Task: estimate the HSE06 result for neutral Cu_{i} in Al4In3AsSb6 in R3m (calculated in a cell of 42 atoms).
Answer: theoretical largest energy gap near the Fermi level 0.403 eV and theoretical highest occupied to lowest unoccupied eigenvalue gap 0.000 eV

Q: What does LDA give for MgCdZnS3 in Cm?
A: The theoretical largest energy gap near the Fermi level is 1.801 eV and the theoretical highest occupied to lowest unoccupied eigenvalue gap is 1.801 eV.

Task: estimate the HSE06 result for neutral V_{Te} (site 1 of 3) in ordered PbSe0.375Te0.625 in P2/m (calculated in a cell of 32 atoms).
Answer: theoretical largest energy gap near the Fermi level 0.254 eV and theoretical highest occupied to lowest unoccupied eigenvalue gap 0.254 eV

Q: What does HSE06 give for Se_{As} in Al3BP3As in Pmm2 (substitution level 1/4)?
A: The theoretical largest energy gap near the Fermi level is 1.338 eV and the theoretical highest occupied to lowest unoccupied eigenvalue gap is 0.000 eV.

Q: What does optPBE-vdW give for a neutral I-on-Br antisite in Au2BrI in Cmme (32-atom cell)?
A: The theoretical largest energy gap near the Fermi level is 1.336 eV and the theoretical highest occupied to lowest unoccupied eigenvalue gap is 1.336 eV.

Task: estimate the TASK result for neutral V_{O} (site 1 of 4) in O2I in P21/c (calculated in a cell of 24 atoms).
Answer: theoretical largest energy gap near the Fermi level 2.201 eV and theoretical highest occupied to lowest unoccupied eigenvalue gap 2.201 eV

Q: What does HSE06 give for Mo substituting for V in α-Cu3V2O8 in P-1 (1 in 4) (remark: doubtful)?
A: The theoretical largest energy gap near the Fermi level is 0.526 eV.
Experiment gives undoped Cu3V2O8 (P-1) a band gap of 2.18 eV (powder, diffuse reflectance).

Task: estimate the HSE06 result for ordered In0.25Al0.75As in Pmm2.
Answer: theoretical largest energy gap near the Fermi level 2.001 eV and theoretical highest occupied to lowest unoccupied eigenvalue gap 2.001 eV

Task: estimate the HSE06 result for Re substituting for Bi in tetradymite-type Bi2Te2Se in R-3m (1 in 14) (remark: doubtful: the k-mesh, or the interpolation on it, may be too coarse).
Answer: theoretical largest energy gap near the Fermi level 0.334 eV
In experiments on undoped Bi2Te2Se (R-3m), the band gap is 0.3 eV.

Task: estimate the HISS result for a neutral Se vacancy (next to 2 Ti and 1 Zr) in a sheet of ZrTi3Se8 (36-atom cell) (remark: doubtful: a hybrid seldom loses a moment, so this one has probably kept a false state from its start).
Answer: theoretical largest energy gap near the Fermi level 1.206 eV, theoretical highest occupied to lowest unoccupied eigenvalue gap 1.206 eV, total spin magnetic moment of the cell 0.000 μ_B and largest local magnetic moment (spin contribution) 0.815 μ_B

Q: What does HSE12+SOC give for Li7TaO6 in R3?
A: The theoretical largest energy gap near the Fermi level is 6.686 eV and the theoretical highest occupied to lowest unoccupied eigenvalue gap is 6.686 eV.

Q: What does B3LYP give for A-type gadolinium oxide?
A: The theoretical largest energy gap near the Fermi level is 5.705 eV, the theoretical highest occupied to lowest unoccupied eigenvalue gap is 5.705 eV and the largest local magnetic moment (spin contribution) is 6.838 μ_B.
Experiment gives Gd2O3 (Ia-3) a band gap of 5.3 eV (approximate).